Calculations on NbFeSb (niobium iron antimonide) [F-43m, No. 216] with DFT (PBEsol) yield a VRH shear modulus G of 87.24 GPa, a Hill Young's modulus EH of 226.0 GPa, an elastic constant C11 of 341.8 GPa, an elastic constant C12 of 105.2 GPa, an elastic constant C44 of 71.01 GPa and a ν_VRH of 0.295. Calculations on Ba2NH (barium hydride nitride) [R-3m, No. 166] (+0.5% (0001) biaxial strain) with DFT (PBEsol) yield a VRH shear modulus G of 21.20 GPa, a Hill Young's modulus EH of 53.15 GPa, an elastic constant C11 of 73.86 GPa, an elastic constant C12 of 24.04 GPa and an elastic constant C13 of 19.68 GPa. Calculations on K4Cl3F [Pm-3m, No. 221] with PET-OMAD-S (machine-learned potential) yield a VRH shear modulus G of 11.11 GPa, a Hill Young's modulus EH of 28.19 GPa, a highest Γ-point phonon frequency of the simulation cell of 172.4 cm^-1, a ν_VRH of 0.268, an aggregate compressional wave velocity VP of 4.114 km/s and a polycrystalline transverse sound velocity of 2.315 km/s. Calculations on GaBAsSb [R3m, No. 160] (+2.4% (0001) biaxial strain) with DFT (PBEsol) yield a VRH shear modulus G of 54.86 GPa, a Hill Young's modulus EH of 130.3 GPa, an elastic constant C11 of 143.6 GPa, an elastic constant C12 of 28.29 GPa and an elastic constant C13 of 27.01 GPa. Calculations on half-Heusler LuNiSb with PET-OMAD-S (machine-learned potential) yield a VRH shear modulus G of 54.22 GPa, a Hill Young's modulus EH of 139.2 GPa, an elastic constant C11 of 205.4 GPa, an elastic constant C12 of 57.98 GPa, an elastic constant C44 of 44.07 GPa and a ν_VRH of 0.283. With DFT (PBEsol), we obtain for AlBNAs [R3m] (-3% uniaxial strain along [0001]) a VRH shear modulus G of 104.6 GPa, a Hill Young's modulus EH of 259.4 GPa, an elastic constant C11 of 344.0 GPa, an elastic constant C12 of 76.72 GPa and an elastic constant C13 of 68.79 GPa. Calculations on Hf2CO [P-3m1] with SevenNet-0 (machine-learned potential) yield a VRH shear modulus G of 70.22 GPa, a Hill Young's modulus EH of 186.9 GPa, an elastic constant C11 of 311.5 GPa, an elastic constant C12 of 144.8 GPa, an elastic constant C13 of 116.8 GPa and an elastic constant C33 of 282.9 GPa. With DFT (PBEsol), we obtain for alpha-Sn [Fd-3m] a VRH shear modulus G of 22.06 GPa, a Hill Young's modulus EH of 56.31 GPa, an elastic constant C11 of 62.39 GPa, an elastic constant C12 of 31.73 GPa, an elastic constant C44 of 28.15 GPa and a ν_VRH of 0.276. In experiments on it, the C11 is 69 GPa (cubic, single crystal), the C12 is 29 GPa (diamond) and the C44 is 36.2 GPa (gray tin, 300 K). In experiments on Sn (I41/amd), the Poisson's ratio is 0.34 (polycrystal, rolled). In experiments on Sn (tetragonal, I41/amd), the shear modulus is 18 GPa (298 K). In experiments on Sn (β, I41/amd), the Young's modulus is 50 GPa (298 K). Calculations on LiRhIn2 [Fm-3m] with PET-OMAD-S (machine-learned potential) yield a VRH shear modulus G of 37.94 GPa, a Hill Young's modulus EH of 100.8 GPa, an elastic constant C11 of 118.5 GPa, an elastic constant C12 of 87.44 GPa, an elastic constant C44 of 67.98 GPa and a ν_VRH of 0.328. Calculations on BeZn2S3 [P3m1, No. 156] with PET-OMAD-S (machine-learned potential) yield a VRH shear modulus G of 39.17 GPa, a Hill Young's modulus EH of 101.2 GPa, an elastic constant C11 of 137.5 GPa, an elastic constant C12 of 53.83 GPa, an elastic constant C13 of 46.21 GPa and an elastic constant C33 of 162.6 GPa. With PET-OMAD-S (machine-learned potential), we obtain for BeAu [Pm-3m] a VRH shear modulus G of 47.73 GPa, a Hill Young's modulus EH of 129.7 GPa, an elastic constant C11 of 195.0 GPa, an elastic constant C12 of 132.6 GPa, an elastic constant C44 of 63.49 GPa and a ν_VRH of 0.359. With DFT (PBE), we obtain for rock-salt rubidium chloride a VRH shear modulus G of 7.66 GPa, a Hill Young's modulus EH of 19.47 GPa, an elastic constant C11 of 31.81 GPa, an elastic constant C12 of 5.41 GPa, an elastic constant C44 of 5.23 GPa and a ν_VRH of 0.272. When RbCl (Fm-3m) is measured, the shear modulus is 7.75 GPa (rock salt, 298 K, Hill average of single-crystal elastic constants, ultrasonic pulse), the Young's modulus is 19 GPa (polycrystal, 298 K), the C11 is 36.1 GPa (single crystal, 300 K), the C12 is 6.3 GPa (295 K), the C44 is 4.7 GPa (cubic, 298 K) and the Poisson's ratio is 0.29 (cubic, 293 K, polycrystal average from single-crystal data).